Computed values

[GAM] VRh (Cmmm): computed band gap = 0.00 eV
[BEEF-vdW] Cu2PdZn4 (I4/mmm): density of states N(E) averaged over approximately EF ± 0.2 eV = 0.263 states/eV per atom
[DFT-PBEsol] BaSrTe2 (P4/mmm), at p = 3 GPa (remark: without LO-TO splitting): ω_max(Γ) = 139 cm^-1
[DFT-r2SCAN] Pd8Zn (I4/mmm): density of states N(E) averaged over approximately EF ± 0.2 eV = 1.184 states/eV per atom
[DFT-HSE06] InNbO3 (R3m): lowest zone-center optical phonon frequency (negative if imaginary) = 90.03 cm^-1
[SOGGA] Cu4Bi (I4/m): volume = 14.4 Å3/atom
[SevenNet-0 (machine-learned potential)] Sc2SnN (R-3m): volume = 17.2 Å3/atom
[r2SCAN+SOC] AgCu4In (F-43m) (remark: doubtful: it includes the strain energy of another functional's geometry): formation enthalpy = 0.01 eV/atom
[SOGGA] EuAgSeF (P4/nmm), +1% [110] uniaxial strain: volume = 18.5 Å3/atom [expt.: unstrained EuAgSeF (P4/nmm): volume 19.89 Å³/atom (293 K, diffraction)]
[DFT-PBEsol] BeZn5O6 (P31m): harmonic average of the effective mass of holes over crystal directions = 0.685 m_e, Hill shear modulus = 50.71 GPa, Young's modulus E in the Hill approximation = 137.1 GPa, highest Γ-point phonon frequency of the simulation cell = 698.9 cm^-1, BeO–ZnO mixing energy (P63mc endmembers as reference) = 24.59 meV atom⁻¹, Poisson's ratio from the Hill-averaged bulk and shear moduli = 0.351
[TPSSh] Ba4SbICl4 (Cm): computed band gap = 2.25 eV
[DFT-r2SCAN] CsK2Ag3C6 (C2/m): formation enthalpy = 0.28 eV/atom